Simulation summary

| crystal | symmetry | case | functional | remark | result | lab value |
|---|---|---|---|---|---|---|
| Ta<sub>2</sub>RhC | R-3m, No. 166 | - | r²SCAN+SOC | - | density of states within about 0.4 eV of the Fermi energy 0.492 states/eV per atom | - |
| Ba<sub>2</sub>Mg<sub>2</sub>Sb<sub>3</sub> | P-1, No. 2 | neutral Mg<sub>i</sub>, 28-atom supercell | DFT (LDA) | - | calculated largest energy gap near the Fermi level 0.355 eV; calculated highest occupied to lowest unoccupied eigenvalue gap 0.355 eV | - |
| Mg<sub>2</sub>FeTaO<sub>6</sub> | R3, No. 146 | - | DFT-PBEsol | not the ground state | calculated largest energy gap near the Fermi level 0.831 eV; calculated highest occupied to lowest unoccupied eigenvalue gap 0.831 eV | - |
| orthorhombic BaGeO<sub>3</sub> | - | - | DFT-HSE06 | - | calculated band gap E<sub>g</sub> 5.5 eV | - |
| Hf2Ni2AlSb | I-42d | - | DFT-HSE06 | - | calculated smallest direct gap 0.654 eV; hole conductivity effective mass (directional harmonic mean) 0.620 m₀ | - |
| Ca<sub>3</sub>Au<sub>2</sub>Ga<sub>7</sub> | C2/m, No. 12 | neutral Ga<sub>Au</sub>, 36-atom supercell | DFT-r2SCAN | - | density of states within about 0.4 eV of the Fermi energy 0.316 states/eV per atom | - |
| CaLa<sub>2</sub>ZrO<sub>6</sub> | P2<sub>1</sub>/c, No. 14 | S<sub>O</sub> (site 3 of 3), 1-in-24 replacement | DFT-HSE06 | - | calculated largest energy gap near the Fermi level 5.525 eV; calculated highest occupied to lowest unoccupied eigenvalue gap 5.525 eV | - |
| Cs<sub>3</sub>H<sub>2</sub>F | I4/mmm, No. 139 | O<sub>F</sub>, 1-in-5 replacement | DFT-r2SCAN | - | unit cell dimension a 4.418 Å; unit-cell edge length c 18.54 Å; average distance from the impurity site to the 6 nearest atoms 3.103 Å; change in cell volume per atom 0.259 % | - |
| TiCo<sub>2</sub>Si | Fm-3m, No. 225 | - | DFT-PBEsol | - | density of states within about 0.4 eV of the Fermi energy 0.577 states/eV per atom; electron spin polarization in an energy window around E<sub>F</sub> -3.70 %; largest atomic spin magnetic moment 0.963 μ_B | - |
| β-TiCu<sub>4</sub>(1 0 0) surface | - | 4.5-Å-thick slab | HISS | - | calculated band gap E<sub>g</sub> 0.0 eV | - |
| Pd<sub>8</sub>Au(1 0 0) surface | I4/mmm, No. 139 | 8.3-Å-thick slab | WC | doubtful: it includes the strain energy of another functional's geometry | surface energy 2.0 J m-2 | - |
| Bi<sub>2</sub>Sb<sub>4</sub>Se<sub>9</sub> | P-1, No. 2 | - | PET-OMat-S+D3(BJ) (machine-learned potential) | - | volume per atom 27 Å³/atom | - |
| monoclinic Gd<sub>2</sub>O<sub>3</sub> | - | H<sub>O</sub> (site 3 of 5), 1-in-18 replacement | DFT-HSE06 | - | calculated largest energy gap near the Fermi level 4.370 eV; calculated highest occupied to lowest unoccupied eigenvalue gap 0.528 eV; M<sub>tot</sub> per cell 83 μ_B; largest atomic spin magnetic moment 6.842 μ_B | Gd2O3 (C2/m): optical gap = 5.1 eV (roughly, at an unstated temperature, by electron energy-loss spectroscopy, on a thinned polycrystal) |
| Ga<sub>2</sub>Al<sub>3</sub> | R-3m, No. 166 | Zn<sub>Al</sub> (next to 6 Al and 6 Ga), 1-in-21 replacement | HSEsol | doubtful | density of states within about 0.4 eV of the Fermi energy 0.308 states/eV per atom | - |
| BaPdAgSb<sub>2</sub> | Cmme, No. 67 | Ge<sub>Sb</sub> (4-fold site), 1-in-12 replacement | DFT-PBEsol | - | density of states within about 0.4 eV of the Fermi energy 0.364 states/eV per atom | - |
| MgZrZn2 | - | (110) film, about 9 Å thick, with In for the outermost Mg | DFT-r2SCAN | - | calculated band gap E<sub>g</sub> 0.0 eV | - |
| Sr<sub>3</sub>CaHf<sub>4</sub>O<sub>12</sub> | Pm, No. 6 | Zr<sub>Hf</sub> (site 1 of 2), 1-in-8 replacement | B3LYP | - | calculated largest energy gap near the Fermi level 6.102 eV; calculated highest occupied to lowest unoccupied eigenvalue gap 6.102 eV | - |
| Zr<sub>4</sub>V<sub>2</sub>C<sub>3</sub>N<sub>3</sub> | P3m1, No. 156 | - | DFT-PBEsol | - | density of states within about 0.4 eV of the Fermi energy 0.460 states/eV per atom; largest atomic spin magnetic moment 0.000 μ_B | - |
| Ti<sub>6</sub>CrGa<sub>5</sub> | Immm, No. 71 | - | DFT (LDA) | - | density of states within about 0.4 eV of the Fermi energy 0.813 states/eV per atom | - |
| Gd<sub>2</sub>CuO<sub>4</sub> | Cmce, No. 64 | neutral Gd<sub>Cu</sub>, 28-atom supercell | DFT-PBEsol | - | average outward displacement of the defect's nearest neighbors 0.046 Å; max. displacement of host atoms 0.253 Å | - |
| HfNb<sub>2</sub>Sn(0 1 0) surface | P2<sub>1</sub>/m, No. 11 | 3.6-Å-thick slab | HSE12s | - | work function Φ 3.6 eV | - |
| Si2CGe | Pmm2 | Sn substituting for Si (site 6 of 6), 1 in 24 | r²SCAN+rVV10 | - | density of states within about 0.4 eV of the Fermi energy 0.102 states/eV per atom | - |
| Sn<sub>3</sub>Si<sub>6</sub>C(0 1 0) surface | Imm2, No. 44 | 5.9-Å-thick slab | optB86b-vdW | - | density of states within about 0.2 eV of the Fermi energy 0.343 states/eV per atom | - |
| Hf5Ti3C8 | C2/m | - | DFT-r2SCAN | - | volume per atom 12 Å³/atom | - |
| D022 TaAl<sub>3</sub> | - | - | DFT-PBEsol | - | density of states within about 0.4 eV of the Fermi energy 0.185 states/eV per atom | - |
| CaNi<sub>4</sub>Sn<sub>6</sub>(0 0 1) surface | I-42m, No. 121 | 9.4-Å-thick slab | DFT-r2SCAN | - | average nearest-neighbour interatomic distance 2.602 Å; distance between the top and bottom atomic planes of the slab 8.947 Å; closest atom–atom distance 2.444 Å | - |
| HgZn<sub>2</sub>S<sub>2</sub>Se(11-20) surface | P3m1, No. 156 | 9.9-Å-thick slab | DFT-r2SCAN | - | electron affinity (EA) 4.3 eV | - |
| In<sub>8</sub>P<sub>5</sub>As<sub>3</sub> | P3m1, No. 156 | neutral V<sub>As</sub> (site 2 of 3), 48-atom supercell | DFT-PBEsol | doubtful | M<sub>tot</sub> per cell 0.333 μ_B; largest atomic spin magnetic moment 0.030 μ_B | - |
| PbMn<sub>2</sub>O<sub>6</sub> | P-31m, No. 162 | - | DFT-HSE06 | not the ground state; doubtful | calculated band gap E<sub>g</sub> 1.7 eV | - |
| KTlCl4 | I41/a | (001) surface, 7.5 Å film | PET-OMat-S (machine-learned potential) | - | surface energy 0.1 J m-2 | - |
| Ag<sub>5</sub>Cu<sub>2</sub>(1 0 1) surface | I4/mmm, No. 139 | 11.3-Å-thick slab | r²SCAN+SOC | - | work function Φ 4.2 eV | - |
| PbCaZnS<sub>3</sub> | Cmcm, No. 63 | - | B3PW91 | - | strong optical absorption onset E<sub>onset</sub> at 10 μm⁻¹ 3.861 eV; R(589 nm) 20.02 %; RI at 589 nm 2.619; optical extinction coefficient at a wavelength of 589 nm 0.000; RI at 193 nm 2.008; optical extinction coefficient at a wavelength of 193 nm 2.347 | - |